Calculations on La6Ga11TaO28 [#5] with r2SCAN meta-GGA yield a net magnetic moment μ of 0.00 μB/atom.

With r²SCAN+rVV10, we obtain for the La2Te(112) surface [#139] a work function Φ of 2.85 eV.

With r2SCAN meta-GGA, we obtain for the (001) surface of La3RhIr [C2/m] a specific surface energy of 0.64 J m-2.

Calculations on Li2ZrI6 [#148] with HSE06+D3 yield a net magnetic moment μ of 0.00 μB/atom.

With r2SCAN meta-GGA, we obtain for Co16Ru47Cd [#8] a modulus of rigidity of 151 GPa and an E-modulus of 384 GPa.

With r2SCAN meta-GGA, we obtain for a Zn interstitial (Zn_i) in YAl3N4 [#8] a voltage for inserting one zinc atom of -2.01 V, an excess volume of the cell with one added Zn atom over the pristine cell of 23.5 Å^3 and a ΔM_tot of the cell on adding one Zn atom of 2 μB.

With G0W0@r²SCAN, we obtain for sodalite-type Ca4Al6O12S [#217] a computed lowest direct G₀W₀ quasiparticle gap including SOC of 6.28 eV and a computed energy difference between the lowest direct and fundamental quasiparticle gaps (G₀W₀ including spin–orbit coupling) of 0.00 eV.

With r2SCAN meta-GGA, we obtain for the (11-20) surface of Ni2Sn [P63/mmc] (no spin) a specific surface energy of 1.19 J m-2.

With r2SCAN meta-GGA, we obtain for LaPd2Ge3 [#139] a heat of formation of -0.69 eV per atom.

With r²SCAN+rVV10, we obtain for the Sc2CoAgSn2(0001) surface [#156] a specific surface energy of 1.48 J m-2.

Calculations on SiS4O14 [#14] with an optimally tuned hybrid yield a computed band gap of 10.27 eV.

Calculations on the Nb6AlSb(110) surface [#200] with r2SCAN meta-GGA yield a specific surface energy of 2.11 J m-2.

Calculations on NbVO5 [P4/nmm] with r2SCAN meta-GGA yield a modulus of rigidity of 48 GPa and an E-modulus of 123 GPa.

Calculations on the BaMg2N2(0001) surface [#164] with r2SCAN meta-GGA yield an ionization energy of 1.68 eV.

Calculations on the (100) surface of Lu2Mo3O12 [Pbcn] with r2SCAN meta-GGA yield an ionization energy of 8.30 eV.

Calculations on chalcopyrite-type ZnSiP2 with the study of doping limits (r²SCAN, against HSE06's band edges) yield an n-type doping limit (E_CBM − E_F) of -0.05 eV and a p-type doping limit above the VBM of -0.06 eV.

With r2SCAN meta-GGA, we obtain for Nb5Bi [C2/m] a volume per atom of 19.0 Å3/atom.

Calculations on the (0001) surface of HgCd3Pb2 [R-3m] with r2SCAN meta-GGA yield a work function Φ of 4.02 eV.

With G0W0@r²SCAN (with r²SCAN's spin-orbit coupling added), we obtain for RbCaBr3 [#62] a computed lowest direct G₀W₀ quasiparticle gap including SOC of 7.12 eV and a computed energy difference between the lowest direct and fundamental quasiparticle gaps (G₀W₀ including spin–orbit coupling) of 0.00 eV.

Calculations on Ba4Nb3O10 [#139] (double counting: following, kelvin: 600) with r²SCAN+DMFT at 600 K, paramagnetic yield a charge gap of the paramagnetic DMFT solution of 0.0 eV.

With the study of a defect in HSE06 (with r²SCAN+rVV10's lattice and size correction), we obtain for Po on Bi's site in Cs3Bi7Se12 [Cm] a HSE06 acceptor ionisation energy of the defect, measured from the top of the valence band of 0.91 eV, a HSE06 ionization energy of the deepest defect level, measured from the nearer band edge of 0.22 eV and a HSE06 donor transition level of the dopant below the conduction-band minimum of 0.22 eV.

With HSE06 hybrid DFT, we obtain for Ga2AlN3 [Cmc21] a computed minimum direct band gap of 4.06 eV. In the lab, Ga2AlN3 (alloy, P63mc) shows a band gap of 4.09 eV (film, photoluminescence peak).

With r2SCAN meta-GGA, we obtain for the SrAlTaO5(10-2) surface [#15] a specific surface energy of 1.19 J m-2.

With r2SCAN meta-GGA, we obtain for a neutral Ca monovacancy (V_Ca) in CaIrSn [#62] (Ca-rich) an E_form of 3.19 eV.